Calculated properties

| Compound | Space group | Case | measured | Method | Volume [Å3/atom] |
|---|---|---|---|---|---|
| AuZn5 | P-62m | at 7.5 GPa | - | HSE06 | 14.1 |
| orthorhombic NiGe | Pnma | -1% uniaxial strain along [001] | unstrained NiGe (Pnma): volume = 13.40 Å³/atom (diffraction) | PBEsol | 13.1 |
| ZrAuAl | F-43m, #216 | (001) plane strained biaxially by -1% | - | PET-OMat-S (machine-learned potential) | 20.9 |
| Cs2SrMg2S4 | C2/m, #12 | (001) plane strained biaxially by +1.6% | - | MACE-MPA-0+D3(BJ) (machine-learned potential) | 29.9 |
| NbGeAs | I4mm, #107 | - | - | PBEsol | 16.0 |
| TaCu | Cmcm, #63 | - | - | r2SCAN | 14.8 |
| Ga2Al2BSb5 | R3m, #160 | - | - | LDA | 26.2 |
| Sc2Te2S | C2/c, #15 | - | - | PET-OMAD-S (machine-learned potential) | 25.1 |
| LiCdBi | F-43m | - | - | LDA | 25.1 |
| BaRu2Sn | R-3m | - | - | HSE06 | 26.6 |
| Pb2SBr2 | R-3m, #166 | - | - | SCAN+rVV10 | 31.1 |
| Zn2C | P6_3/mmc, #194 | - | - | r2SCAN | 13.9 |